Calculated properties

GeSi₇C₂ (space group Imm2, no. 44) by PET-OMat-S (machine-learned potential) -> Debye temperature from elastic constants 626.8 K
MgKCl₃ (space group R3̄, no. 148) by PBEsol -> V/N 26.3 Å3/atom
InGaMgO₄ (space group R3m, no. 160), +0.8% biaxial strain in the (0001) plane by PET-OMAD-S+D3(BJ) (machine-learned potential) -> V/N 11.6 Å3/atom
MoWCoNi₂Si₄ (space group P1, no. 1) by PBEsol -> computed energy gap 0.00 eV
Ni₅Al₆ (space group Immm, no. 71) by MACE-MPA-0 (machine-learned potential) -> formation enthalpy -0.62 eV/atom
Hf₃Ir₂PdZnIn₂ (space group Amm2, no. 38) by MACE-MPA-0 (machine-learned potential) -> lowest optical-branch frequency at the BZ center (negative for an imaginary mode) 66.05 cm⁻¹
Kr (space group Fm-3m) by LDA (remark: doubtful) -> hole conductivity effective mass (directional harmonic mean) 1.353 m_0
LaRuGe₂ (space group P2₁/m, no. 11) by r2SCAN -> mean density of states in a window of roughly ±0.2 eV centred on EF 0.364 states/eV per atom
Sn3SSeTe (space group C2/m), C2 order with 57% unlike pairs by PET-OMAD-S (machine-learned potential) -> formation enthalpy -0.38 eV/atom
SrMgO₄ (space group C2, no. 5), +1.5% biaxial strain in the (100) plane, other dimensions held by AM05 -> hole conductivity effective mass (directional harmonic mean) 1.946 m_0
Co₂GaGe (space group Fm3̄m, no. 225) by SCAN -> magnetic moment 0.36 μB per atom
discandium carbide (Sc₂C) (space group P3̄m1, no. 164) by MS2 -> mean density of states in a window of roughly ±0.2 eV centred on EF 0.752 states/eV per atom, average vF 2.217 10⁵ m/s
HgIn₄As₄Te (space group R3m, no. 160) by MACE-MPA-0+D3(BJ) (machine-learned potential) -> shear modulus (VRH average) 15.47 GPa, E_Hill 42.35 GPa, single-crystal elastic constant C11 80.88 GPa, single-crystal elastic constant C12 40.84 GPa, single-crystal elastic constant C13 36.56 GPa, single-crystal elastic constant C33 93.87 GPa
C₈H₄N₂ (space group P2₁/c, no. 14), at 0.5 GPa by HSE06+D3 -> V/N 10.9 Å3/atom; vs experiment: C8H4N2 (P21/c) at ambient pressure: volume = 11.77 Å³/atom (293 K, diffraction)
Hg₃Mg₅S₇Se (space group P3m1, no. 156), +1% biaxial strain in the (0001) plane by r2SCAN -> lattice constant a 4.153 Å, cell parameter along the c axis 26.33 Å, density ρ 4.335 g/cm3, average nearest-neighbor distance ⟨dNN⟩ 2.486 Å, minimum distance from Se to its nearest neighbors 2.537 Å, longest Se–neighbour distance in the first coordination sphere 2.679 Å
BS (space group P63mc) by r2SCAN+rVV10 (remark: doubtful) -> average vF 7.435 10⁵ m/s
KLiSn₄Cl₁₀ (space group I422, no. 97), at 1.5 GPa by HSE06@PBE -> computed energy gap 3.68 eV
tetragonal TiRh by r2SCAN -> V/N 14.8 Å3/atom; vs experiment: volume = 14.95 Å³/atom (diffraction)
Ti₂Nb₃Cu₅ (space group P4/mmm, no. 123) by LDA -> mean density of states in a window of roughly ±0.2 eV centred on EF 1.009 states/eV per atom
CuAgHgSnTe₄ (space group I4̄, no. 82) by r2SCAN -> formation enthalpy -0.19 eV/atom
VCo6Ge6 (space group P6/mmm) by PET-OMat-S (machine-learned potential) -> shear modulus (VRH average) 94.01 GPa, E_Hill 238.2 GPa, single-crystal elastic constant C11 275.2 GPa, single-crystal elastic constant C12 100.1 GPa, single-crystal elastic constant C13 100.5 GPa, single-crystal elastic constant C33 399.8 GPa
BaInTe₂F (space group P4/mmm, no. 123) by PET-MAD-S 1.6 (machine-learned potential) -> K0 48 GPa
Hf₈Ru₃Au (space group P4/mmm, no. 123) by PET-OMat-S (machine-learned potential) -> formation enthalpy -0.46 eV/atom
bulk Janus 2H-MoSSe by rev-vdW-DF2 -> density ρ 6.006 g/cm3, average nearest-neighbor distance ⟨dNN⟩ 2.455 Å, lattice constant a 3.234 Å, cell parameter along the c axis 12.64 Å, ⟨d⟩ from the Mo site to its 6 NNs 2.475 Å
Pd₈Ni₃Pt (space group P1, no. 1), -0.8% uniaxial strain along [100] by PBEsol -> longest Pt–neighbour distance in the first coordination sphere 2.871 Å, mean transverse normal strain 0.321 %
tetragonal yttrium dicarbide, +1.8% shear strain between [100] and [001] by r2SCAN -> average nearest-neighbor distance ⟨dNN⟩ 1.677 Å, minimum distance from Y to its nearest neighbors 2.446 Å, longest Y–neighbour distance in the first coordination sphere 2.689 Å
SrGe₂I₆ (space group C2/m, no. 12) by rev-vdW-DF2 -> computed energy gap 2.23 eV
ZnAl2SnN4 (space group Cm) by MGGAC -> computed energy gap 2.08 eV
Pb₄HgTe₅ (space group I4/mmm, no. 139), -2% biaxial strain in the (001) plane by r2SCAN -> lattice constant a 4.492 Å, cell parameter along the c axis 32.49 Å, density ρ 8.446 g/cm3, average nearest-neighbor distance ⟨dNN⟩ 3.176 Å, minimum distance from Pb to its nearest neighbors 3.176 Å, longest Pb–neighbour distance in the first coordination sphere 3.310 Å
Cs4Pd2Te3Se (space group Cmc21), Cm order with 50% unlike pairs by r2SCAN+rVV10 -> V/N 35.8 Å3/atom
PrScSb (space group I4/mmm, no. 139) by PBEsol -> spin polarisation near the Fermi level 79.09 %, largest single-site spin moment (m_max) 2.480 μB
HfZr₇ (space group Immm, no. 71), +1.2% biaxial strain in the (100) plane by r2SCAN -> mean density of states in a window of roughly ±0.2 eV centred on EF 0.978 states/eV per atom, elastic strain energy 4.302 meV per atom, mean in-plane normal stress in the tension-positive convention 2.526 GPa